* α-UH2O4, (100) plane strained biaxially by +2%: DFT (r2SCAN) lattice constant a 4.195 Å, lattice constant b 10.52 Å, lattice constant c 7.036 Å, density 6.505 g/cm³, mean distance to the nearest neighbour 1.322 Å, strain normal to the (100) plane -0.857 % [observed: UH2O4 (Cmce): a = 4.242, b = 10.302, c = 6.868 Å (single crystal, single-crystal X-ray diffraction, on the paper's own axes); unstrained UH2O4 (α, Cmce): density 6.73 g/cm³]
* trigonal Zr3Pt2NiGe3 (#156), in the unit cell of Ti3Pt2NiGe3: hybrid DFT (HSE06) computed band gap 1.30 eV
* CoPd5 (R32), at 3 GPa: MS-PBEl density of states within about 0.2 eV of the Fermi level 1.227 states/eV per atom, spin polarisation near the Fermi level -72.19 %, largest spin moment on one atom 2.328 μB
* tetragonal AgPd2Zn (#123), input structure in space group P4/mmm: hybrid DFT (HSE06) transverse speed of sound in a polycrystal 2.057 km/s, elastic Debye temperature 277.6 K
* C15 ZrCr2, (111) plane strained biaxially by +3%: DFT (r2SCAN) lattice constant a 7.156 Å, density 7.098 g/cm³, mean distance to the nearest neighbour 2.609 Å, shortest distance from Zr to its first shell of neighbours 2.874 Å, longest distance from Zr to its first shell of neighbours 3.134 Å, strain normal to the (111) plane -3.477 % [observed: unstrained ZrCr2 (C15 Cu2Mg type, Fd-3m): a = 7.207 Å (high-temperature phase); unstrained ZrCr2 (phase not stated): density 6.8 g/cm³]
* Ba2Cu6In (P-3m1), on the lattice of Ba2Ag6In: r2SCAN+D4+SOC density of states within about 0.2 eV of the Fermi level 0.528 states/eV per atom
* hexagonal RhCo3 (#187): PBEsol+SOC density of states within about 0.2 eV of the Fermi level 1.112 states/eV per atom, largest spin moment on one atom 1.735 μB, largest orbital moment on one atom, in size 0.086 μB
* tetragonal Au5Zn3 (#123), (001) plane strained biaxially by +0.5%: DFT (LDA) computed band gap 0.00 eV
* calcite-type aluminum orthoborate: hybrid DFT (HSE06) volume 7.9 Å³ per atom [observed: volume 7.91 Å³/atom (diffraction)]
* rhombohedral InGa3Al2N6 (#146), (11-20) plane strained biaxially by -3%: DFT (r2SCAN) mean electron effective mass 0.23 electron masses
* monoclinic BaSrSnS4 (#11): hybrid DFT (HSE06) formation energy -1.54 eV per atom
* orthorhombic Ca2CdPSb (#36), uniaxially strained by -0.5% along [100]: DFT (PBEsol) volume 25.9 Å³ per atom
* Y2Co5As2 (P4/mmm): MS-PBEl net magnetic moment 0.15 μB per atom
* InAl3P4 (Amm2): WC volume 21.9 Å³ per atom
* KNbO3 (P4mm): vdW-DF2 computed band gap 1.58 eV
* orthorhombic TiNi4Zn2Ge (#71): DFT (PBEsol) computed band gap 0.00 eV
* monoclinic HfSnSeTe3 (#6): r2SCAN+rVV10 density 6.730 g/cm³, mean distance to the nearest neighbour 2.789 Å, lattice constant a 6.698 Å, lattice constant b 3.892 Å, lattice constant c 7.184 Å, β of the conventional cell 90.66 °
* C3H5N3O8 (Cmc21): PET-OMat-S+D3(BJ) (machine-learned potential) volume 10.5 Å³ per atom [observed: volume 10.48 Å³/atom (293 K, diffraction)]
* cesium sodium scandium chloride double perovskite (#225), (001) plane strained biaxially by -1%: hybrid DFT (HSE06) (remark: doubtful) hole mass (harmonic mean over directions) 1.723 m_e
* monoclinic ZrMoWO8 (#8), P = 6 GPa: DFT (PBEsol) volume 12.6 Å³ per atom
* 2H-niobium disulphide, uniaxially strained by -2% along [11-20]: r2SCAN+D3(BJ) volume 18.9 Å³ per atom
* hexagonal AgMnS2 (#194): rMS-RPBEl density of states within about 0.2 eV of the Fermi level 0.195 states/eV per atom, spin polarisation near the Fermi level -73.14 %, largest spin moment on one atom 2.072 μB
* cubic Sn3CdS4 (#221): DFT (LDA) density of states within about 0.2 eV of the Fermi level 0.165 states/eV per atom, shear modulus (Hill average) 32.52 GPa, Young's modulus (Hill average) 84.23 GPa, elastic constant C11 156.7 GPa, elastic constant C12 24.33 GPa, elastic constant C44 19.34 GPa
* Ca2Al2Te5 (P-3m1): HSE06+D3(BJ) computed smallest direct gap 1.090 eV